Computed values

| Compound | Symmetry | System | Theory | Result | measured |
|---|---|---|---|---|---|
| HfSe2Cl2 | C2/m | - | r2SCAN+rVV10 | density ρ 5.54 g/cm^3; E_compound − E_competing phases 16 meV per atom; cohesive energy per atom 4.48 eV per atom | - |
| LiSnN | P63mc | - | HSE | calculated minimum direct energy gap 2.37 eV | - |
| B1 zinc oxide | - | - | HSE06 with spin-orbit coupling where it matters, at 300 K | HSE06 electron DOS mass 0.23 m_0 | - |
| ZnGa5HfN7 | Cm | (91-2) surface | r²SCAN | surface energy γ 1.9 J/m² | - |
| La4KSiTe4 | R-3m | - | r²SCAN | modulus of rigidity (G) 23 GPa; elastic modulus 58 GPa | - |
| K6FeW2O12 | C2/m | - | r2SCAN+U | net magnetic moment μ 0.0 μB/atom | - |
| MgAl3C2N | P63/mmc | - | r2SCAN+rVV10 | modulus of rigidity (G) 105 GPa; elastic modulus 258 GPa | - |
| hafnium ruthenium silicide (Hf4Ru5Si) | R-3m | - | r²SCAN | density ρ 12.95 g/cm^3; E_compound − E_competing phases 32 meV per atom; cohesive energy per atom 6.98 eV per atom; total DOS at the Fermi energy 0.06 per eV per atom | - |
| Hf4MgC3N2 | R-3m | - | r²SCAN | formation energy per atom -1.3 eV per atom | - |
| ordered Mg0.5Cd0.5S | I-42d | - | HSE | calculated band gap 3.2 eV | - |
| Na12Nb4O15(O2) | Cm | - | derived from HSE06, and from the study of self-trapping (r2SCAN, with the carrier's self-interaction removed), with any spin-orbit correction | calculated conduction band minimum relative to the small hole polaron level, with any spin-orbit correction to E_g 2.17 eV | - |
| YLi2SiN3 | C2/m | - | r²SCAN | formation energy per atom -1.3 eV per atom | - |
| BeZn3PoTe3 | R3m | - | r2SCAN+rVV10 | mean atomic volume 27 Å³/atom | - |
| alpha-yttrium pyrosilicate | - | - | r2SCAN+rVV10 | mean atomic volume 12 Å³/atom | volume = 11.89 Å³/atom (diffraction) |
| intermetallic LiSc3Pd2 | Fd-3m | - | r²SCAN | formation energy per atom -0.6 eV per atom | - |
| barium hafnium selenide (BaHfSe3) | Pnma | - | HSE | calculated minimum direct energy gap 1.07 eV; calculated band gap in the presence of spin-orbit coupling 0.99 eV | - |
| lanthanum bismuth gallium oxide (LaBiGa2O6) | Cmc21 | - | a fit to the RPA's screening (on r2SCAN's bands) | range-separation parameter μ 1.44 Å⁻¹ | - |
| calcium cadmium oxide (Ca3CdO4) | Cmmm | - | HSE06 with spin-orbit coupling where it matters, at 300 K | HSE06 electron DOS mass 0.36 m_0 | - |
| manganese copper arsenide (MnCu3As2) | Pmma | - | r²SCAN | net magnetic moment μ 0.0 μB/atom | - |
| CuGeSbI3 | P-3m1 | - | r²SCAN | mean atomic volume 34 Å³/atom | - |
| Ta32GaSe7 | P4mm | - | r2SCAN+rVV10 | formation energy per atom -0.3 eV per atom | - |
| Fe13O20 | P21/c | element: O | r²SCAN | surface V_O formation energy 2.46 eV | - |
| lanthanum dysprosium oxide | Pnma | - | GGA-PBEsol | density ρ 7.75 g/cm^3; E_compound − E_competing phases 28 meV per atom | - |
| Nb2PS2 | P63/mmc | - | r2SCAN+rVV10 | density ρ 5.27 g/cm^3; E_compound − E_competing phases 48 meV per atom; cohesive energy per atom 5.80 eV per atom; total DOS at the Fermi energy 0.58 per eV per atom | - |
| Ba9Ge4O | I4/m | - | HSE | calculated minimum direct energy gap 0.57 eV | - |
| lanthanum beryllium aluminum oxide (La4Be2Al2O11) | C2 | (20-1) facet | r²SCAN | valence band maximum below the vacuum level 4.8 eV | - |
| nickel gallium antimonide (Ni14GaSb) | P4/mmm | - | r²SCAN | mean atomic volume 11 Å³/atom | - |
| uranium hafnium carbide (UHfC2) | R-3m | (10-14) facet | r²SCAN | surface energy γ 1.6 J/m² | - |
| Be3Sc2Si6O18 | P6/mcc | - | GGA-PBEsol | modulus of rigidity (G) 66 GPa; elastic modulus 174 GPa | - |
| silver tantalum selenide (AgTa2Se4) | Pmm2 | - | r²SCAN | formation energy per atom -0.8 eV per atom | - |
| AgCa4LiAs2Se2 | Pmmn | neutral Se vacancy (V(Se)) | HSE | change in net magnetic moment per vacancy 0.00 μ_B | - |
| V3Sc2Na3O12 garnet | - | - | DD-r2SCANH | calculated band gap 6.0 eV | - |